First-principles data

## ordered Mg0.25Cd0.25Zn0.5S in P3m1, trigonal, under uniaxial strain of -3% in the [0001] direction
PBE0@PBE results
computed band gap: 3.40 eV

## Mn2PCl in P3m1, trigonal, FM
DFT (PBEsol) results
computed band gap: 0.00 eV

## ordered GaP0.4As0.4Sb0.2 in Cm, monoclinic, (001) in-plane biaxial strain of -4.5%
DFT (PBE) results
computed band gap: 0.24 eV

## TiWGe in P-62m, +1% biaxial strain in the (11-20) plane
optB88-vdW results
computed band gap: 0.00 eV

## Ni3Sn2Sb2 in C2/m, +1% biaxial strain in the (100) plane
DFT (PBE) results
computed band gap: 0.00 eV

## AgLaSeTe in P21/c, monoclinic
PBE0@PBE results
computed band gap: 2.04 eV

## ordered IrGe0.5Si0.5 in P21, monoclinic, under biaxial strain of +1.5% in the (001) plane, other dimensions fixed
DFT (PBE) results
computed band gap: 0.00 eV

## SnCoIn2 in P3m1, trigonal
DFT (PBE) results
computed band gap: 0.00 eV

## W5GeSi2 in Ima2, +1.2% biaxial strain in the (100) plane
DFT (PBEsol) results
computed band gap: 0.00 eV

## tetragonal lead titanate in P4mm, tetragonal, (110) in-plane biaxial strain of +1%
r²SCAN0 results
computed band gap: 3.95 eV

## ordered Ga1.5Al0.5O3 in Cm, monoclinic, P = 12 GPa
PBE0@PBE results
computed band gap: 5.75 eV
observed: Ga1.5Al0.5O3 (alloy, monoclinic beta, C2/m): band gap 5.15 eV (film, XPS energy loss onset)

## niobium phosphide in Fm-3m, cubic
MS2 results
computed band gap: 0.00 eV
observed: NbP (I41md): band gap 0 eV (a metal, no gap)

## Ti2LaKO6 in I-42m, tetragonal, under biaxial strain of +3% in the (001) plane, other dimensions fixed
PBE+rVV10L results
computed band gap: 1.76 eV

## ordered ZrSe0.5Te1.5 in P3m1, trigonal
hybrid DFT (HSE06) results
computed band gap: 0.00 eV

## Hf2CN in Pmmn, orthorhombic, (100) in-plane biaxial strain of -0.8%
DFT (PBE) results
computed band gap: 0.00 eV

## iron selenide in P4/nmm, tetragonal
SCAN results
remark: doubtful
computed band gap: 0.00 eV

## rhombohedral Bi2Se3 in R-3m, +1.6% biaxial strain in the (0001) plane, other dimensions held
HSE06@PBE results
computed band gap: 0.54 eV
observed: unstrained Bi2Se3 (trigonal layered, R-3m): band gap 0.2 eV (optical measurement)

## ordered CdS0.75Se0.25 in P3m1, trigonal, (0001) in-plane biaxial strain of -0.5%
B3LYP results
computed band gap: 1.87 eV

## As2S3 in C2/m
PBE+D3(BJ) results
computed band gap: 0.85 eV
observed: As2S3 (amorphous, glass): band gap 2.4 eV (approximate value)

## disilicon dinitride oxide in Cmc21, orthorhombic
DFT (r2SCAN) results
computed band gap: 5.45 eV

## hexagonal close-packed iridium, (11-20) in-plane biaxial strain of +3%
LAK results
computed band gap: 0.00 eV
observed: unstrained Ir (fcc, Fm-3m): band gap 0 eV (a metal, no gap)

## Mo3SnSe2Te6 in Imm2, orthorhombic
hybrid DFT (HSE06) results
computed band gap: 0.00 eV

## beta-hafnium nitride bromide
DFT-LDA results
computed band gap: 1.76 eV

## hexagonal lanthanum oxide, (0001) in-plane biaxial strain of -1.6%
hybrid DFT (HSE06) results
computed band gap: 5.34 eV
observed: unstrained La2O3 (P-3m1): band gap 6.0 eV (approximate)